First-principles data

SnTe2 (I4/mmm) by r²SCAN+rVV10 -> a-axis length 4.374 Å, c-axis length 19.87 Å
Co2AlSi2 (P-3m1) by DFT (r2SCAN) -> a-axis length 3.891 Å, c-axis length 4.588 Å
PtPd4Cu4 (I4/mmm) by DFT (r2SCAN) -> a-axis length 8.090 Å, c-axis length 3.732 Å, D_calc 11.90 g cm⁻³, mean distance to the closest neighbouring atom 2.646 Å, shortest interatomic distance d_min 2.645 Å
SrHf3As4 (P63/mmc) by DFT (r2SCAN) -> a-axis length 3.908 Å, c-axis length 26.54 Å
Sc6Se5S (C2/m) by DFT (r2SCAN) -> a-axis length 6.659 Å, b lattice parameter 11.54 Å, c-axis length 6.645 Å
TiPtS4 (P-3m1), substitutional In impurity at the Ti site (In_{Ti}), 1 out of 4 by rev-vdW-DF2 -> a-axis length 3.554 Å, c-axis length 10.35 Å, mean dopant–neighbour distance over the 6 closest atoms 2.595 Å, ΔV_atom/V_atom -0.138 %
L10 AuCu by DFT (r2SCAN) -> a-axis length 2.837 Å, c-axis length 3.608 Å, D_calc 14.90 g cm⁻³, mean distance to the closest neighbouring atom 2.698 Å, shortest interatomic distance d_min 2.698 Å [observed: a = 2.8, c = 3.67 Å (X-ray diffraction); AuCu (tetra-auricupride, P4/mmm): density 15.03 g/cm³]
CsRb2Au3As2 (C2/m) by DFT-PBEsol -> a-axis length 10.91 Å, b lattice parameter 6.320 Å, c-axis length 7.826 Å, D_calc 7.253 g cm⁻³, mean distance to the closest neighbouring atom 2.915 Å, mean interatomic distance between arsenic and its 3 nearest neighbouring atoms 2.506 Å
triiron tetraoxide (I41/amd), substitutional Re impurity at the Fe site (Re_{Fe}) (6-fold site), 1 out of 12 by DFT (r2SCAN) (remark: doubtful) -> a-axis length 5.992 Å, c-axis length 8.482 Å, mean dopant–neighbour distance over the 6 closest atoms 2.000 Å, ΔV_atom/V_atom 0.917 %
Ge7Si (Pm) by DFT-PBEsol -> a-axis length 6.873 Å, b lattice parameter 3.980 Å, c-axis length 13.09 Å
NbRh2Al (P4/mmm) by DFT (r2SCAN) -> a-axis length 2.888 Å, c-axis length 6.925 Å
Sc4C2SSe (P-6m2) by DFT (r2SCAN) -> a-axis length 3.477 Å, c-axis length 12.11 Å, D_calc 4.123 g cm⁻³, mean distance to the closest neighbouring atom 2.436 Å, shortest interatomic distance d_min 2.344 Å
Sc2MnPd9 (P4/mmm), Hf substituting for Sc, 1 in 4 by DFT (r2SCAN) -> a-axis length 3.954 Å, c-axis length 11.86 Å, mean dopant–neighbour distance over the 12 closest atoms 2.796 Å, ΔV_atom/V_atom 0.174 %
Ag3Ga2AlSe6 (I-4) by DFT (r2SCAN) -> a-axis length 6.007 Å, c-axis length 32.93 Å, D_calc 5.387 g cm⁻³, mean distance to the closest neighbouring atom 2.470 Å, mean interatomic distance between selenium and its 4 nearest neighbouring atoms 2.534 Å
V4Cr3Ir (P4/mmm), Hf substituting for V, 1 in 16 by DFT (r2SCAN) -> a-axis length 4.163 Å, c-axis length 5.897 Å, mean dopant–neighbour distance over the 14 closest atoms 2.777 Å, ΔV_atom/V_atom 1.935 %
SnGe4Se3Te2 (P1) by DFT-PBEsol -> a-axis length 4.067 Å, b lattice parameter 4.067 Å, c-axis length 17.16 Å
Mo3VS6Se2 (P-6m2), substitutional Ta impurity at the Mo site (Ta_{Mo}) (site 2 of 2), 1 out of 9 by r²SCAN+rVV10 -> a-axis length 3.223 Å, c-axis length 24.93 Å, mean dopant–neighbour distance over the 6 closest atoms 2.441 Å, ΔV_atom/V_atom 0.384 %
HfZr3Ta2N6 (Cm), substitutional Cl impurity at the N site (Cl_{N}) (next to 2 Hf, 2 Ta and 2 Zr), 1 out of 18 by DFT (r2SCAN) -> a-axis length 12.45 Å, b lattice parameter 3.110 Å, c-axis length 7.772 Å, mean dopant–neighbour distance over the 6 closest atoms 2.431 Å, ΔV_atom/V_atom 2.762 %
germanium carbide (P3m1), substitutional Sb impurity at the Ge site (Sb_{Ge}) (site 5 of 5), x_Sb = 5% by DFT (r2SCAN) -> a-axis length 3.250 Å, c-axis length 13.27 Å, mean dopant–neighbour distance over the 4 closest atoms 2.097 Å, ΔV_atom/V_atom 1.736 %
KHBrI (Pm) by DFT-PBEsol -> a-axis length 4.831 Å, b lattice parameter 4.650 Å, c-axis length 6.789 Å
AgCu6 (R-3), substitutional Pt impurity at the Ag site (Pt_{Ag}), 1 out of 4 by DFT (r2SCAN) -> a-axis length 6.841 Å, c-axis length 6.348 Å, mean dopant–neighbour distance over the 12 closest atoms 2.600 Å, ΔV_atom/V_atom -0.479 %
NbRu3Si2 (P4/mmm) by DFT (r2SCAN) -> a-axis length 2.915 Å, c-axis length 9.488 Å
HfCuZn (P31m), substitutional Mg impurity at the Zn site (Mg_{Zn}), 1 out of 9 by DFT (r2SCAN) -> a-axis length 6.783 Å, c-axis length 3.571 Å, mean dopant–neighbour distance over the 12 closest atoms 2.861 Å, ΔV_atom/V_atom 1.289 %
SrYSb (I4/mmm) by DFT (r2SCAN) -> a-axis length 4.834 Å, c-axis length 17.25 Å